DFT results

MACE-MPA-0 (machine-learned potential) run on fcc Co(001) surface, 15.8 Å thin film finished: surface energy γ = 2.61 J/m^2 [experiment: Co (Fm-3m): mean surface energy 2.282 J/m² (high temperature, near melting point)]
RPBE run on hexagonal AlInO3 (#194), neutral point defect V(Al), 30-atom host supercell, chemical potentials taken from the elemental phases finished: formation energy E_f = 10.62 eV
PBE+SOC run on trigonal CW2 (#162), point defect P(C) (site 2 of 2), substitution level 1/9 finished: electronic DOS in a window of about ±0.4 eV centered on the Fermi energy = 0.588 states/eV per atom
revTPSS run on rhombohedral C3GeSiSn3(11-20) surface (#160), 3.6 Å thin film finished: E_vac − E_VBM = 4.34 eV
RPBE run on c-BN(110) surface, 3.8 Å thin film finished: E_vac − E_VBM = 6.10 eV
PBE run on CsRbAu2Se2 (Amm2), (010) surface, 10.8 Å film finished: mean nearest-neighbour distance = 2.816 Å, slab thickness d between the centres of the outermost atoms = 7.362 Å, shortest interatomic contact = 2.448 Å
SevenNet-0+D3(BJ) (machine-learned potential) run on monoclinic Sb4Se3Te3 (#6), free-standing 2D crystal, 2-layer stack finished: cleavage energy Ecl = 0.49 J/m^2
PET-OMat-S+D3(BJ) (machine-learned potential) run on Ta2O5 (Pbam), Hf substituting for Ta, 1 in 8 finished: substitution energy = 0.28 eV
MS2 run on CZr, (001) surface slab, t ≈ 9 Å, outermost Zr atoms replaced with Nb finished: electronic DOS in a window of about ±0.2 eV centered on the Fermi energy = 0.196 states/eV per atom
PBE run on bcc Fe (Im-3m), (110) surface, 22.0 Å film finished: workfunction = 4.79 eV [experiment: work function 5.12 eV ((110) face)]
HSEsol run on diamond cubic Si(111) surface, 18.8 Å thick hydrogen-passivated film finished: E_vac − E_VBM = 5.12 eV
HSE06@PBE run on rhombohedral S2Se4Sn3 (#146), free-standing 2D crystal, 2-layer stack (remark: doubtful) finished: electron affinity χ = 5.23 eV